First-principles data

ordered Cd0.5Mg0.5S0.75Se0.25 (space group Pmm2), Bi dopant on a Mg site (next to 4 S), 25% Bi-doped by r²SCAN → largest spin moment on one atom 0.354 μB
MnPS3 (space group C2/m), sheet, 2 layers by r2SCAN+rVV10 (remark: not the ground state) → largest spin moment on one atom 4.423 μB
ordered Mg0.25Cd0.25Zn0.5O (space group Pm), N dopant on an O site (next to 1 Cd, 2 Mg and 1 Zn), site fraction 1/16 by GGA-PBEsol (remark: doubtful) → largest spin moment on one atom 0.432 μB
willemite-II Si3N4 (space group I-43d), Al substituting for Si, 16.7% Al by mBJ → largest spin moment on one atom 0.132 μB
SmOCl (space group P4/nmm) by PBE+U → largest spin moment on one atom 4.904 μB
VF2 (space group P42/mnm), (001) surface, 4.9 Å film by GGA-PBEsol → largest spin moment on one atom 2.184 μB
MgMnS2 (space group Pm) by GGA-PBE → largest spin moment on one atom 4.181 μB
TiNbO4 (space group I-4m2) by r²SCAN → largest spin moment on one atom 0.404 μB
NiWO4(001) (space group P2/c), 7.4-Å-thick slab by revPBE → largest spin moment on one atom 1.587 μB
MnSnSbAsO8 (space group Cm) by GGA-PBE → largest spin moment on one atom 4.288 μB, energy of mixing from MnSnAs2O8 and MnSnSb2O8 in the C2/m structure 12.99 meV/atom
Pb2ZrTiO6 (space group Pmm2), P substituting for O (next to 2 Zr), 8.33% P by PW91 → largest spin moment on one atom 0.508 μB
NbTa2VSe8 (space group P-1) by HSE (remark: not the ground state) → largest spin moment on one atom 2.246 μB
ordered YTa0.5Nb0.5O4 (space group C2), F dopant on an O site (site 4 of 4), site fraction 1/16 by GGA-PBEsol (remark: doubtful) → largest spin moment on one atom 0.257 μB
CdCl2-type NiCl2, nanosheet, 1-layer-thick film by LDA+U → largest spin moment on one atom 1.659 μB
ordered Ge2Sn0.5Si0.5N4 (space group P1), neutral N vacancy (site 2 of 8), periodic cell with 28 atoms by r2SCAN+D3(BJ) → largest spin moment on one atom 0.181 μB
Ba2TiSnO6 (space group Fm-3m), neutral Ba vacancy, periodic cell with 30 atoms by r2SCAN+D3(BJ) → largest spin moment on one atom 0.153 μB
ordered Ge0.5Si0.5CrTe3 (space group R3) by vdW-DF → largest spin moment on one atom 3.394 μB
ScTiAl2O6 (space group R3) by LAK → largest spin moment on one atom 0.868 μB
Tl2FeGeTe4 (space group I-42m) by GGA-PBE → largest spin moment on one atom 3.086 μB
HfNBr (space group Pmmn), neutral N on the Br site, periodic cell with 24 atoms by PBE+D3(BJ) (remark: doubtful) → largest spin moment on one atom 1.268 μB
FeNiO2 (space group P4/mmm) by PW91 → largest spin moment on one atom 3.674 μB
Cr2S3 (space group R-3), neutral B interstitial, periodic cell with 30 atoms by GGA-PBE → largest spin moment on one atom 2.939 μB
spinel MnCr2S4 (space group Fd-3m) by GGA-PBE (remark: not the ground state) → largest spin moment on one atom 4.080 μB; vs expt.: ordered moment = 4.7 μB (powder, for Mn, 4.2 K, neutron diffraction)
TiVO4 (space group Pmc21) by LDA+U → largest spin moment on one atom 1.039 μB
tetragonal FeTe, nanosheet, 1-layer-thick film by LDA → largest spin moment on one atom 1.799 μB
M'-YTaO4 (space group P2/c), P substituting for O (4-fold site), 6.25% P by GGA-PBEsol → largest spin moment on one atom 0.241 μB
rutile VO2 (space group P42/mnm), (100) surface, 4.5 Å film by GGA-PBEsol (remark: doubtful: differences from other cells or methods may come from unequal k-meshes, smearings or other settings) → largest spin moment on one atom 0.757 μB
Cr2Se3 (space group R-3) by GGA-PBEsol → largest spin moment on one atom 2.648 μB; vs expt.: ordered moment = 2.6 μB (for Cr, 6.5 K, quoted from the magnetic structure study of Adachi et al.)
hexagonal Gd2O3 by LDA → largest spin moment on one atom 6.778 μB
ZnInAlS4 (space group I-4), Ge substituting for In, 1 in 5 by LDA → largest spin moment on one atom 0.170 μB
VCr2O6 (space group P42/mnm) by r²SCAN → largest spin moment on one atom 2.402 μB
Cs2MgTiBr6 (space group P-3m1) by SCAN → largest spin moment on one atom 1.603 μB